{"formula": "Cr₂MnMo₃V₆", "sg": "Cmmm, #65", "xc": "SCAN+rVV10", "N(E) within ~0.4 eV of E_F [states/eV per atom]": 0.752}
{"formula": "SiO₂", "sg": "C2, #5", "xc": "r2SCAN", "remark": "without LO-TO splitting", "top zone-centre optical mode [cm-1]": 1206, "experiment": "SiO2 (rutile (stishovite), P42/mnm): highest zone-centre phonon 967 cm⁻¹ (Raman scattering)"}